Simulation summary

Within r2SCAN, Ba2HfPbO6 in P4/mmm is found to have a hole effective mass (harmonic mean over directions) of 0.636 m_0.
Within HSE06@PBE, hafnium tin oxide (HfSn3O8) in #111 (at 6 gigapascals) is found to have a computed band gap of 3.59 eV.
Experiment gives LiF (rock-salt, Fm-3m) a formation enthalpy of -146.3 kcal/mol. Within r2SCAN+D3(BJ), wurtzite lithium fluoride in #186 is found to have a formation energy per atom of -3.12 eV/atom.
MnFe2Co intermetallic in #10 (under biaxial strain of +2% in the (001) plane) was studied in r2SCAN, where its density of electronic states g(E) within roughly 0.2 eV on either side of the Fermi level equals 0.538 states/eV per atom, its mean carrier speed at the Fermi energy equals 3.858 10⁵ m/s, its spin polarization near the Fermi level equals -43.33 % and its maximum spin magnetic moment on a single atom equals 3.268 Bohr magnetons.
Within SevenNet-0+D3(BJ) (machine-learned potential), copper scandium gallium oxide (Cu2ScGaO4) in #164 is found to have a bulk modulus B_0 of 138 GPa.
Within HSE06@PBE, ordered Sn0.5Ge0.5Te in #166 is found to have a computed smallest valence-to-conduction band gap at the same k-point of 0.499 eV.
Within PBE, tantalum sulfide (Ta2S5) in #59 (remark: doubtful: it relaxed to a cell whose proportions differ from the given one's by over 8%) is found to have a hole effective mass (harmonic mean over directions) of 1.013 m_0, a Hill shear modulus of 7.00 GPa, an E_Hill of 17.89 GPa, a Poisson's ratio (Voigt–Reuss–Hill average) of 0.278, a speed of sound (longitudinal, polycrystalline) of 2.351 km/s and a shear sound speed (polycrystalline) of 1.304 km/s.
Within PBEsol, GeSi2 in #74 (at 1.5 gigapascals) is found to have an average volume per atom of 20.6 Å3/atom.
HfSi2N4 in #9 was studied in PBE, where its mean distance between the hafnium site and the 4 closest atoms equals 2.098 Å.
Ti3Co3GeSi2 in P-6 was studied in PET-OMat-S (machine-learned potential), where its elastic constant C44 equals 112.5 GPa, its Poisson's ratio (Voigt–Reuss–Hill average) equals 0.281, its speed of sound (longitudinal, polycrystalline) equals 6.825 km/s, its shear sound speed (polycrystalline) equals 3.767 km/s and its Debye temperature derived from elastic moduli equals 528.5 K.
Zr5CN4 in #12 was studied in r2SCAN, where its unit-cell parameter a equals 10.81 Å, its b-axis lattice constant equals 3.266 Å, its lattice constant c equals 7.990 Å, its D_calc equals 7.088 g/cm3, its nearest-neighbor distance averaged over all atoms equals 2.281 Å and its conventional unit cell angle β equals 119.5 °.
Within Stillinger-Weber (force field), HgZnSSe in #160 (under biaxial strain of +2% in the (0001) plane) is found to have an average volume per atom of 24.3 Å3/atom.
Within PBEsol, IrNi3GeSi3 in Pm (+0.75% biaxial strain in the (001) plane) is found to have an average volume per atom of 12.9 Å3/atom.
TaNi3GeSi3 in #6 (under biaxial strain of -0.75% in the (001) plane) was studied in PBEsol, where its unit-cell parameter a equals 5.619 Å, its b-axis lattice constant equals 2.879 Å, its lattice constant c equals 6.482 Å, its D_calc equals 8.139 g/cm3, its nearest-neighbor distance averaged over all atoms equals 2.349 Å and its shortest bond length from Ge to its first coordination sphere equals 2.442 Å.
Within LDA, K3SbS4 in I-43m is found to have a hole effective mass (harmonic mean over directions) of 1.446 m_0.
Within r2SCAN, Cd3BeSe3Te in #156 is found to have a frequency of the lowest Γ-point optical mode (negative values denote imaginary frequencies) of 27.76 cm-1.
Within PET-OMat-S (machine-learned potential), GeInSbS4 in I-4m2 (remark: without LO-TO splitting) is found to have a highest Γ-point phonon frequency of 224 cm-1.
tantalum vanadium oxide (Ta3VO10) in #6 was studied in PBE, where its average volume per atom equals 13.7 Å3/atom.
silver arsenide (AgAs3) in #221 was studied in PBE (remark: doubtful), where its mean carrier speed at the Fermi energy equals 6.464 10⁵ m/s.
Within MACE-MPA-0+D3(BJ) (machine-learned potential), CuMn2SbSe4 in #8 is found to have an average volume per atom of 23.4 Å3/atom.
cobalt nickel silicide (CoNi3Si4) in #146 (under biaxial strain of +2% in the (0001) plane, other dimensions fixed) was studied in MACE-MPA-0 (machine-learned potential), where its energy relative to the unstrained structure equals 11.42 meV per atom and its average in-plane normal stress (+ tensile, − compressive) equals 7.792 GPa.
FeCoNi in Imm2 (+2% uniaxial strain along [100]) was studied in PBEsol, where its average volume per atom equals 10.7 Å3/atom.
Within Stillinger-Weber (force field), Hg3Se2Te in #156 is found to have a frequency of the lowest Γ-point optical mode (negative values denote imaginary frequencies) of 34.70 cm-1.
Experimentally, MoSSe (Janus 2H-type monolayer, P3m1) has a highest zone-centre phonon of 441 cm⁻¹ (monolayer, 298 K, Raman). MoSSe in #186 (under biaxial strain of +1.6% in the (0001) plane) was studied in MACE-MPA-0+D3(BJ) (machine-learned potential) (remark: without LO-TO splitting), where its highest Γ-point phonon frequency equals 423 cm-1.